{"compound": "ordered TlTa0.5Nb0.5O3", "space_group": "P4/mmm", "system": "uniaxial strain ∥ [110]: +3%", "method": "PBEsol", "volume [Å³ per atom]": 13.3}
{"compound": "SnGe", "space_group": "P63mc", "system": "-0.8% uniaxial strain along [11-20]", "method": "GFN1-xTB (tight binding)", "volume [Å³ per atom]": 28.2}
{"compound": "MoSTe", "space_group": "F-43m", "method": "MACE-MPA-0 (machine-learned potential)", "volume [Å³ per atom]": 22.7}
{"compound": "AgScNb2O7", "space_group": "I-4m2", "system": "P = 2.5 GPa", "method": "PET-MAD-S 1.6+D3(BJ) (machine-learned potential)", "volume [Å³ per atom]": 13.5}
{"compound": "ScGa3O6", "space_group": "Cm", "system": "+3% biaxial strain in the (001) plane", "method": "PET-OMat-S+D3(BJ) (machine-learned potential)", "volume [Å³ per atom]": 11.9}
{"compound": "Cd3S2Se", "space_group": "P3m1", "method": "Stillinger-Weber (force field)", "volume [Å³ per atom]": 25.8}
{"compound": "wurtzite AlP", "space_group": "P63mc", "system": "P = 2 GPa", "method": "rSCAN", "volume [Å³ per atom]": 20.0}
{"compound": "In6P5As", "space_group": "R3", "method": "SevenNet-0 (machine-learned potential)", "volume [Å³ per atom]": 26.7}
{"compound": "InBNP", "space_group": "P3m1", "method": "PBE", "volume [Å³ per atom]": 14.1}
{"compound": "ZnSiO3", "space_group": "R32", "method": "SevenNet-0 (machine-learned potential)", "volume [Å³ per atom]": 9.2, "measured": "ZnSiO3 (C2/c): volume 11.05 Å³/atom (diffraction)"}
{"compound": "ordered AlP0.5As0.5", "space_group": "R3m", "system": "(0001) plane strained biaxially by +3%", "method": "GFN1-xTB (tight binding)", "volume [Å³ per atom]": 22.4}
{"compound": "rock-salt NiO", "method": "SCAN", "remark": "doubtful", "volume [Å³ per atom]": 8.7, "measured": "volume 9.11 Å³/atom (diffraction)"}
{"compound": "ordered GaTe0.375Se0.375S0.25", "space_group": "Cm", "system": "uniaxial strain ∥ [010]: +3%", "method": "SevenNet-0+D3(BJ) (machine-learned potential)", "volume [Å³ per atom]": 26.3}
{"compound": "ordered Cd0.5Hg0.5Se", "space_group": "P-4m2", "system": "(001) plane strained biaxially by +0.5%", "method": "PBEsol", "volume [Å³ per atom]": 28.7}
{"compound": "cinnabar (HgS)", "space_group": "P3221", "method": "rev-vdW-DF2", "volume [Å³ per atom]": 24.4, "measured": "volume 23.55 Å³/atom (diffraction)"}
{"compound": "PbCuHfO4", "space_group": "I4mm", "method": "PBEsol", "volume [Å³ per atom]": 13.1}
{"compound": "Ag6AlBi", "space_group": "Pmm2", "system": "uniaxial strain ∥ [010]: +0.75%", "method": "CHGNet 0.3.0 (machine-learned potential)", "volume [Å³ per atom]": 19.5}
{"compound": "ordered Al0.5Ga0.5As", "space_group": "P-4m2", "system": "(001) plane strained biaxially by -0.8%", "method": "PBE", "volume [Å³ per atom]": 23.6}
{"compound": "K2NaMnF6", "space_group": "I4/mmm", "method": "MACE-MPA-0 (machine-learned potential)", "volume [Å³ per atom]": 15.5}
{"compound": "demicheleite-(Br) (BiSBr)", "space_group": "Pnma", "method": "PBEsol+D3", "volume [Å³ per atom]": 25.4, "measured": "volume 26.00 Å³/atom (diffraction)"}
{"compound": "Mn3Co9Si", "space_group": "P63/mmc", "method": "PBE", "volume [Å³ per atom]": 11.5}
{"compound": "InGaZnO4", "space_group": "R3m", "method": "PET-OMAD-S (machine-learned potential)", "volume [Å³ per atom]": 11.7}
{"compound": "LaRu2Ge2", "space_group": "I4/mmm", "method": "MACE-MPA-0 (machine-learned potential)", "volume [Å³ per atom]": 19.3}
{"compound": "Ga3Al4P7", "space_group": "R3m", "system": "29% unlike-species pairs, R3m ordering", "method": "r2SCAN", "volume [Å³ per atom]": 20.4}